Calculated properties

| Formula | Space group | System | Functional | Volume [Å3/atom] | experimental value |
|---|---|---|---|---|---|
| tetragonal O6 Pb1 Si2 | #136 | - | r²SCAN+rVV10 | 10 | - |
| monoclinic Li2 S3 Sn1 | #12 | - | r²SCAN+rVV10 | 18 | Li2 S3 Sn1 (C2/c): volume = 18.06 Å³/atom (296 K, diffraction) |
| 2H delafossite AuAlO₂ | - | - | r²SCAN+rVV10 | 11 | - |
| orthorhombic Be9 Br2 Se2 Te6 | #16 | - | r²SCAN+rVV10 | 22 | - |
| orthorhombic In1 La5 N4 | #65 | - | DFT (PBE) | 22 | - |
| RbKGeF6 | F-43m | - | DFT (r2SCAN) | 16 | - |
| BaPbGaF7 | C2/m | - | DFT (r2SCAN) | 16 | - |
| hexagonal Al3 Os1 U2 | #194 | - | DFT (r2SCAN) | 19 | - |
| Pb3Br2F4 | I4/mmm | - | DFT (r2SCAN) | 21 | - |
| triclinic Al9 Ba5 H1 | #1 | treated as non-magnetic | DFT (r2SCAN) | 26 | - |
| tetragonal As1 Ta2 | #129 | - | DFT (r2SCAN) | 18 | - |
| tetragonal Al8 Cu4 Gd1 | #139 | - | DFT (r2SCAN) | 15 | - |